thortveitite-type Mg2As2O7 in C2/m, +2% biaxial strain in the (001) plane; PBE; lattice parameter a 6.747 Å; cell parameter along the b axis 8.849 Å; c-axis lattice parameter 4.779 Å; ρ_calc 3.728 g/cm^3; mean nearest-neighbour (NN) spacing 1.782 Å; min. Mg–1NN distance 2.093 Å; vs experiment: Mg2As2O7 (C2/m): a = 6.567, b = 8.524, c = 4.739 Å (X-ray diffraction, on the paper's own axes); unstrained Mg2As2O7 (thortveitite type, C2/m): density = 3.982 g/cm³ (directly measured density)
Ag2PdSn in Pm, ε_biax = +2% in the (001) plane; PBE; lattice parameter a 5.325 Å; cell parameter along the b axis 4.843 Å; c-axis lattice parameter 5.768 Å; ρ_calc 9.842 g/cm^3; mean nearest-neighbour (NN) spacing 2.853 Å; min. Pd–1NN distance 2.808 Å
YCrF7 in P21; PBE+U; lattice parameter a 5.877 Å; cell parameter along the b axis 5.581 Å; c-axis lattice parameter 8.287 Å; lattice parameter β (conventional cell) 105.9 deg
BaTiF6 in P2/m; r2SCAN; lattice parameter a 4.561 Å; cell parameter along the b axis 3.594 Å; c-axis lattice parameter 7.402 Å; ρ_calc 4.097 g/cm^3; mean nearest-neighbour (NN) spacing 2.085 Å; lattice parameter β (conventional cell) 92.13 deg
smithsonite (ZnCO3) in R-3c, -0.8% biaxial strain in the (0001) plane; r2SCAN; lattice parameter a 4.613 Å; c-axis lattice parameter 15.08 Å; ρ_calc 4.494 g/cm^3; mean nearest-neighbour (NN) spacing 1.446 Å; min. C–1NN distance 1.284 Å; longest C bond length in the first coordination shell 1.284 Å; vs experiment: unstrained ZnCO3 (calcite type, R-3c): a = 4.652, c = 15.025 Å; unstrained ZnCO3 (rhombohedral, R-3c): density = 4.398 g/cm³
SiSn in Imm2; PBE; lattice parameter a 4.248 Å; cell parameter along the b axis 4.297 Å; c-axis lattice parameter 18.27 Å; ρ_calc 4.386 g/cm^3; mean nearest-neighbour (NN) spacing 2.569 Å; min. Si–1NN distance 2.465 Å
Co3NiGe2 in Pm; PBEsol; lattice parameter a 4.972 Å; cell parameter along the b axis 3.765 Å; c-axis lattice parameter 7.172 Å; ρ_calc 9.420 g/cm^3; mean nearest-neighbour (NN) spacing 2.351 Å; lattice parameter β (conventional cell) 91.01 deg
GeSc2Se2Te2 in Imm2, ε_biax = -3% in the (001) plane; LDA; lattice parameter a 5.370 Å; cell parameter along the b axis 5.462 Å; c-axis lattice parameter 11.09 Å; ρ_calc 5.875 g/cm^3; mean nearest-neighbour (NN) spacing 2.656 Å; min. Te–1NN distance 2.692 Å
Mo6IrPt in Pm-3; PBEsol; lattice parameter a 4.952 Å; ρ_calc 13.17 g/cm^3; mean nearest-neighbour (NN) spacing 2.542 Å
GeSiC2 in P3m1, ε_biax = +2% in the (0001) plane; PBEsol; lattice parameter a 3.213 Å; c-axis lattice parameter 10.29 Å; ρ_calc 4.505 g/cm^3; mean nearest-neighbour (NN) spacing 1.929 Å; min. Ge–1NN distance 1.972 Å; longest Ge bond length in the first coordination shell 1.998 Å
ReSSe in P63mc; rev-vdW-DF2; lattice parameter a 3.156 Å; c-axis lattice parameter 12.88 Å; ρ_calc 8.887 g/cm^3; mean nearest-neighbour (NN) spacing 2.443 Å; min. S–1NN distance 2.372 Å; longest S bond length in the first coordination shell 2.372 Å
Sc4Te2Se in R-3m, ε_biax = -3% in the (0001) plane; PBEsol; lattice parameter a 3.709 Å; c-axis lattice parameter 40.06 Å; ρ_calc 5.364 g/cm^3; mean nearest-neighbour (NN) spacing 2.795 Å; min. Sc–1NN distance 2.657 Å; longest Sc bond length in the first coordination shell 3.213 Å
CuIn4GaS8 in F-43m; PBE; lattice parameter a 10.70 Å; ρ_calc 4.605 g/cm^3; mean nearest-neighbour (NN) spacing 2.432 Å; min. Cu–1NN distance 2.344 Å; longest Cu bond length in the first coordination shell 2.344 Å
VTi2ZrN4 in P2/m, -2% biaxial strain in the (010) plane; PBEsol; lattice parameter a 5.106 Å; cell parameter along the b axis 3.072 Å; c-axis lattice parameter 5.158 Å; ρ_calc 6.402 g/cm^3; mean nearest-neighbour (NN) spacing 2.078 Å; min. Ti–1NN distance 2.037 Å
Al2NP in R3m, -2.25% axial strain in the [0001] direction; PBE; lattice parameter a 3.500 Å; c-axis lattice parameter 17.08 Å; ρ_calc 2.720 g/cm^3; mean nearest-neighbour (NN) spacing 2.028 Å; min. Al–1NN distance 1.891 Å; longest Al bond length in the first coordination shell 2.079 Å
ZrNb3Al2C2 in P3m1, under 3 GPa; r2SCAN; lattice parameter a 3.129 Å; c-axis lattice parameter 14.04 Å; ρ_calc 6.245 g/cm^3; mean nearest-neighbour (NN) spacing 2.360 Å; min. Al–1NN distance 2.846 Å; longest Al bond length in the first coordination shell 3.129 Å